Computed values

LaInO3 (R-3c, #167)
functional: PBEsol
lattice constant a: 5.885 Å
lattice parameter c: 13.95 Å
ρ: 7.184 g cm⁻³
average nearest-neighbor distance ⟨dNN⟩: 2.185 Å
shortest distance between indium and a neighbouring atom: 2.150 Å

PdAu6AgIn2 (P3m1, #156), at 2 gigapascals
functional: PBE
lattice constant a: 4.533 Å
lattice parameter c: 11.39 Å
ρ: 13.31 g cm⁻³
average nearest-neighbor distance ⟨dNN⟩: 2.740 Å
d_min(Pd–first shell): 2.754 Å
longest Pd–neighbour distance in the first coordination sphere: 3.145 Å

Cd2MgSe3 (I-4m2, #119)
functional: PBEsol
lattice constant a: 4.282 Å
lattice parameter c: 18.00 Å
ρ: 4.889 g cm⁻³
average nearest-neighbor distance ⟨dNN⟩: 2.603 Å

CuCo2Ge2 (Pmma, #51), (100) biaxial strain, ε = -0.8%
functional: PBE
lattice constant a: 5.041 Å
b-axis lattice constant: 3.844 Å
lattice parameter c: 6.624 Å
ρ: 8.452 g cm⁻³
average nearest-neighbor distance ⟨dNN⟩: 2.405 Å
d_min(Ge–first shell): 2.360 Å

In4Te2SeS (P3m1, #156), P3m1 ordered phase, 0% dissimilar pairs
functional: PBE+D3(BJ)
lattice constant a: 4.155 Å
lattice parameter c: 16.71 Å
ρ: 5.487 g cm⁻³
average nearest-neighbor distance ⟨dNN⟩: 2.726 Å

SnGeS2Se2 (P2/m)
functional: PBE+D3(BJ)
lattice constant a: 5.936 Å
b-axis lattice constant: 3.637 Å
lattice parameter c: 6.299 Å
ρ: 5.051 g cm⁻³
average nearest-neighbor distance ⟨dNN⟩: 2.522 Å
β (conventional cell): 91.83 degrees

AlTaO4 (P2/c, #13), at 5 gigapascals
functional: PBE
lattice constant a: 4.533 Å
b-axis lattice constant: 5.465 Å
lattice parameter c: 4.895 Å
ρ: 7.451 g cm⁻³
average nearest-neighbor distance ⟨dNN⟩: 1.901 Å
average distance from the Al site to its 8 nearest neighbors: 2.181 Å
measured: AlTaO4 (alumotantite, Pbcn) at ambient pressure: density = 7.47 g/cm³

LiZnCoF6 (P42nm, #102)
functional: PBE+U
lattice constant a: 4.675 Å
lattice parameter c: 9.325 Å

HfSn3Se8 (P-3m1, #164), (0001) biaxial strain, ε = -1.2%
functional: PBE+D3(BJ)
lattice constant a: 7.545 Å
lattice parameter c: 6.104 Å
ρ: 6.435 g cm⁻³
average nearest-neighbor distance ⟨dNN⟩: 2.690 Å
d_min(Sn–first shell): 2.701 Å
longest Sn–neighbour distance in the first coordination sphere: 2.732 Å

Eu2SnTiO6 (P4/mmm, #123)
functional: PBEsol
lattice constant a: 3.978 Å
lattice parameter c: 7.925 Å
ρ: 7.503 g cm⁻³
average nearest-neighbor distance ⟨dNN⟩: 2.112 Å

Ca3SiO (Imma, #74), (001) biaxial strain, ε = -2%
functional: PBE
lattice constant a: 6.540 Å
b-axis lattice constant: 9.253 Å
lattice parameter c: 6.778 Å
ρ: 2.661 g cm⁻³
average nearest-neighbor distance ⟨dNN⟩: 2.489 Å
d_min(Ca–first shell): 2.336 Å
measured: Ca3SiO (Imma): a = 6.668, b = 9.43, c = 6.668 Å (single crystal, 295 K, single-crystal XRD, on the paper's own axes)

InGaSe2 (R3m, #160), at 6 gigapascals
functional: r2SCAN+D3(BJ)
lattice constant a: 3.755 Å
lattice parameter c: 23.11 Å
ρ: 6.047 g cm⁻³
average nearest-neighbor distance ⟨dNN⟩: 2.496 Å
d_min(Se–first shell): 2.435 Å
longest Se–neighbour distance in the first coordination sphere: 2.570 Å